Q: What does optPBE-vdW give for LiTiRuBi (F-43m)?
A: The lowest ω_opt(Γ) (< 0 if imaginary) is 161.4 cm-1.

Q: What does PBEsol give for CuBaAs (P-6m2) (lattice fixed to that of BaPdAs) (remark: without LO-TO splitting)?
A: The highest phonon wavenumber at q = 0 (without LO–TO splitting) is 171 cm-1.

Task: estimate the LDA result for NiTi2 (I4/mcm).
Answer: volume 14 Å³/atom
As measured, NiTi2 (Fd-3m) has a volume of 14.94 Å³/atom (diffraction).

Q: What does optPBE-vdW give for Al2GeTe (I-42d) (+0.75% shear deformation between [100] and [001])?
A: The calculated lowest direct bandgap is 1.221 eV.

Task: estimate the HISS+SOC result for Zn3PBrI2 (Pm).
Answer: calculated energy band gap 3.2 eV

Q: What does PBEsol give for In2CCl2 (P-3m1)?
A: The c33 is 4.74 GPa, the c44 is 0.80 GPa and the ν_VRH is 0.247.

Q: What does MACE-MPA-0 (machine-learned potential) give for ZrYN2 (P4/mmm)?
A: The ΔHf is -1.7 eV per atom.

Q: What does r2SCAN give for SrGe3Si (I4mm)?
A: The density of states N(E) averaged over approximately EF ± 0.2 eV is 0.360 states/eV per atom, the intraband plasma frequency ωp (isotropic average) is 6.783 eV, the ab-plane unscreened plasma frequency is 8.136 eV, the intraband plasma frequency ωp (E ∥ c) is 2.379 eV, the direction-averaged ρλ is 11.87 10⁻¹⁶ Ω m² and the resistivity–mean free path product in the basal plane is 8.499 10⁻¹⁶ Ω m².

Task: estimate the r2SCAN result for AlIn3P3As (Cm).
Answer: mass per unit volume 4.489 g/cm³, ⟨dNN⟩ 2.478 Å, lattice parameter a 13.70 Å, length of lattice vector b 4.129 Å, unit-cell parameter c 7.163 Å and β (conventional cell) 99.95 degrees

Task: estimate the HSE06 result for Al4NAsSb2 (R3m).
Answer: ΔHf -0.2 eV per atom

Q: What does r2SCAN give for LaYPtRh (Amm2)?
A: The volume is 23 Å³/atom.

Task: estimate the BEEF-vdW result for chalcopyrite zinc silicon nitride (biaxial ε∥ = +1.2%, (001) plane).
Answer: volume 11 Å³/atom